[HSE06+D3] C₃₀H₂₀ (space group P1̄): volume per atom = 9.9 Å³ per atom
[rVV10] CO₂ (space group P4₂/mnm), under 4 GPa pressure: volume per atom = 11.4 Å³ per atom [expt.: CO2 (Pa-3) at ambient pressure: volume = 14.82 Å³/atom (150 K, diffraction)]